Simulation summary

Task: estimate the GW (G0W0@PBE) result for O4SiTi (#65) ((010) in-plane biaxial strain of +1.6%).
Answer: calculated min. direct gap 2.743 eV

Task: estimate the LAK result for Pb6SeTe5 (#164) (-1% [11-20] uniaxial strain).
Answer: effective mass of electrons 0.16 m_e

Task: estimate the DFT-PBE result for ordered W0.5Mo0.5Se3 (#99).
Answer: atomic volume 37.6 Å³ per atom

Task: estimate the PBE+D3(BJ) result for BrPSi (#46).
Answer: atomic volume 26.3 Å³ per atom

Q: What does DFT-PBEsol give for GeN2Zn (#166)?
A: The c33 is 427.1 GPa, the c44 is 61.92 GPa, the polycrystalline Poisson's ratio ν (Hill average) is 0.288, the longitudinal sound velocity vl (polycrystalline) is 7.105 km s⁻¹, the polycrystalline transverse sound velocity is 3.874 km s⁻¹ and the θD from the mean sound velocity is 607.8 K.

Task: estimate the rev-vdW-DF2 result for HfS3SeW (#156).
Answer: calculated density 7.203 g cm⁻³, average nearest-neighbor distance 2.503 Å, cell parameter a 3.456 Å, c lattice constant 11.98 Å and mean distance between the hafnium site and the 6 closest atoms 2.513 Å

Q: What does optB88-vdW give for Fe7Ru (P-6m2) (at 16 GPa)?
A: The density of states within about 0.2 eV of the Fermi energy is 1.101 states/eV per atom.

Task: estimate the SCAN result for PbSSeSn (#11).
Answer: calculated band gap 0.00 eV

Task: estimate the DFT-PBE result for As2In3P (#156) (+1% [0001] uniaxial strain) (remark: without LO-TO splitting).
Answer: highest optical phonon frequency at Γ 289 cm^-1

Task: estimate the DFT-PBEsol result for Nb3Ir (Pm-3n).
Answer: atomic volume 16.7 Å³ per atom
In experiments on it, the volume is 16.92 Å³/atom (diffraction).

Q: What does DFT-PBE give for C2HfSi (#186)?
A: The atomic volume is 13.4 Å³ per atom.

Task: estimate the PET-OMAD-S (machine-learned potential) result for CLi (#71) ((100) in-plane biaxial strain of -0.75%).
Answer: elastic strain energy 0.612 meV/atom and mean biaxial stress (tension positive) -1.133 GPa

Q: What does PBE+D3(BJ) give for BiBr2P2V (#187)?
A: The formation enthalpy is -0.35 eV per atom.

Task: estimate the DFT-PBEsol result for ordered In0.5Ga0.5Sb (#156) ((10-10) in-plane biaxial strain of -2%).
Answer: atomic volume 30.8 Å³ per atom

Q: What does DFT-PBEsol give for ordered CoGe0.4Si0.6 (#12)?
A: The net magnetization is 0.19 μ_B/atom.

Q: What does DFT-r2SCAN give for Hf4ZrW3C8 (Cm) (+2.4% biaxial strain in the (001) plane)?
A: The density of states within about 0.4 eV of the Fermi energy is 0.257 states/eV per atom.

Q: What does DFT (LDA) give for AgAs2 (#139)?
A: The density of states within about 0.2 eV of the Fermi energy is 0.321 states/eV per atom and the ⟨vF⟩ is 10.12 10⁵ m/s.

Q: What does PBE+D3(BJ) give for ordered WS1.5Te0.5 (#44)?
A: The calculated min. direct gap is 0.769 eV.

Task: estimate the MACE-MPA-0 (machine-learned potential) result for InN2P (#156).
Answer: atomic volume 16.4 Å³ per atom

Q: What does DFT-PBE give for CdCuO4Pb2 (#123)?
A: The formation enthalpy is -0.74 eV per atom.

Task: estimate the DFT (LDA) result for Al2NP (P3m1) (-2% biaxial strain in the (0001) plane).
Answer: elastic strain energy 8.847 meV/atom and mean biaxial stress (tension positive) -5.016 GPa

Task: estimate the PET-MAD-S 1.6 (machine-learned potential) result for N2ScTi (#59).
Answer: bulk elastic modulus 238 GPa

Task: estimate the PET-OMat-S (machine-learned potential) result for hexagonal diamond Sn ((11-20) in-plane biaxial strain of -3%).
Answer: elastic strain energy 15.37 meV/atom and mean biaxial stress (tension positive) -2.141 GPa

Q: What does rVV10 give for Al2Ba3Pb2 (#71)?
A: The density of states within about 0.2 eV of the Fermi energy is 0.387 states/eV per atom.

Q: What does PBE+rVV10L give for Br6IrTi (#5)?
A: The net magnetization is 0.12 μ_B/atom.

Task: estimate the HSEsol result for Ba3O9SrTa2 (#164) ((11-20) in-plane biaxial strain of +0.8%).
Answer: calculated band gap 4.94 eV

Task: estimate the DFT-PBEsol result for CHfNNb (#160).
Answer: density of states within about 0.2 eV of the Fermi energy 0.310 states/eV per atom

Q: What does DFT-r2SCAN give for AlLaO4Sr (#107)?
A: The lowest optical phonon frequency at Γ (imaginary shown as negative) is 120.8 cm^-1.

Task: estimate the DFT-PBEsol result for HfTi2O6 (I4/mmm).
Answer: atomic volume 9.6 Å³ per atom

Q: What does DFT-PBEsol give for Ni4SnZr (#216)?
A: The atomic volume is 13.3 Å³ per atom.

Task: estimate the DFT-PBEsol result for hcp Ni (P63/mmc).
Answer: lowest optical phonon frequency at Γ (imaginary shown as negative) 142.4 cm^-1

Task: estimate the PET-OMat-S (machine-learned potential) result for O6RbRu2 (#227).
Answer: bulk elastic modulus 116 GPa